Calculated properties

MoCaF6 (Fm-3m) / r2SCAN / volume per atom: 18.7 Å3/atom
CdRhSr2N (P4/mmm) / PBEsol / volume per atom: 22.1 Å3/atom
NbRh5 (Cmmm), -0.8% biaxial strain in the (010) plane / MACE-MPA-0 (machine-learned potential) / volume per atom: 14.6 Å3/atom
BeZrIrAl (P-42m) / r2SCAN / volume per atom: 15.2 Å3/atom
AgAuNiBi (P3m1) / HISS+SOC / volume per atom: 19.3 Å3/atom
Li6PO5Br (F-43m) / PBEsol / volume per atom: 10.9 Å3/atom
ordered IrSnSe0.5S0.5 (Pc), -2.4% (010) biaxial strain / r2SCAN / volume per atom: 19.0 Å3/atom
ScSmSi (I4/mmm) / PBEsol / volume per atom: 23.5 Å3/atom; vs expt.: volume = 23.48 Å³/atom (diffraction)
Al2Ga5P3Sb4 (R3m), +1% (0001) biaxial strain / vdW-DF2 / volume per atom: 28.5 Å3/atom
AlAgPtRh (F-43m) / r²SCAN-L / volume per atom: 15.4 Å3/atom
CoFe3Hf4 (Pmmm) / PBEsol / volume per atom: 14.8 Å3/atom
Sc4Ga3BN8 (P3m1) / PET-OMat-S (machine-learned potential) / volume per atom: 12.6 Å3/atom
PtCo2Ni9 (P4/mmm), at 4 GPa / PBEsol / volume per atom: 10.7 Å3/atom
hexagonal zinc telluride (P63mc), +3% (11-20) biaxial strain / PBEsol / volume per atom: 28.9 Å3/atom; vs expt.: unstrained ZnTe (P63mc): volume = 27.59 Å³/atom (diffraction)
Pt5ScSb (P4/mmm), [100] axis strained uniaxially by +2.4% / r2SCAN / volume per atom: 17.4 Å3/atom
In4ZnAs4S (R3m) / r2SCAN / volume per atom: 26.9 Å3/atom
Hf3TiIr6 (Amm2) / r2SCAN / volume per atom: 16.5 Å3/atom
AlAgSiO4 (I-4) / SevenNet-0+D3(BJ) (machine-learned potential) / volume per atom: 13.6 Å3/atom
Ni5Lu (P6/mmm), [0001] axis strained uniaxially by +3% / HSE06 (remark: doubtful) / volume per atom: 13.6 Å3/atom; vs expt.: unstrained Ni5Lu (P6/mmm): volume = 13.39 Å³/atom (diffraction)
NiCr2TiO6 (R3) / r2SCAN / volume per atom: 9.8 Å3/atom
C10H10AuN2S8 (P-1) / optB88-vdW / volume per atom: 13.3 Å3/atom; vs expt.: volume = 13.30 Å³/atom (150 K, diffraction)
Ta2GaC MAX phase (P63/mmc) / r2SCAN / volume per atom: 14.2 Å3/atom
ordered Ga0.5Al0.5N (Pmm2) / r2SCAN / volume per atom: 10.9 Å3/atom
WRuO5 (Amm2), -0.75% (100) biaxial strain / PBEsol / volume per atom: 12.6 Å3/atom
AlYCl6 (C2), -2% (001) biaxial strain / rev-vdW-DF2 / volume per atom: 24.9 Å3/atom
C6H18AlCl3N2 (Pnma), -1% uniaxial strain along [100] / PET-OMAD-S+D3(BJ) (machine-learned potential) / volume per atom: 9.3 Å3/atom; vs expt.: unstrained C6H18AlCl3N2 (Pnma): volume = 10.38 Å³/atom (203 K, diffraction)
USSe (Pnma), [100] axis strained uniaxially by +1% / r2SCAN / volume per atom: 22.4 Å3/atom
lead dioxide (Pnma) / PBEsol / volume per atom: 13.4 Å3/atom; vs expt.: PbO2 (P42/mnm): volume = 13.88 Å³/atom (diffraction)
Au5PS4Cl2 (Cm) / MACE-MPA-0 (machine-learned potential) / volume per atom: 24.4 Å3/atom
SnPb2Mg2Se5 (I4/mmm), 2 GPa / r2SCAN / volume per atom: 25.0 Å3/atom
K2H4CoS2O10 (P-1) / N12 / volume per atom: 11.6 Å3/atom
AgTi2 (I4/mmm), [001] axis strained uniaxially by -0.75% / HSE06 / volume per atom: 17.1 Å3/atom